Computed values

| formula | space group | theory | remark | result | expt. |
|---|---|---|---|---|---|
| cubic Bi7Si | Pm-3m | PET-OMat-S (machine-learned potential) | - | volume 33.3 Å³ per atom | - |
| CaGaSi3 | Fmm2 | MACE-MPA-0 (machine-learned potential) | doubtful: it relaxed to a cell whose proportions differ from the given one's by over 8% | formation energy -0.12 eV per atom | - |
| orthorhombic Y2O3 | Pbcn | DFT (r2SCAN) | - | volume 14.1 Å³ per atom | Y2O3 (Ia-3): volume 14.87 Å³/atom (diffraction) |
| TaTiCo6Al4 | Pmm2 | optB86b-vdW | - | magnetic moment 0.23 μB per atom | - |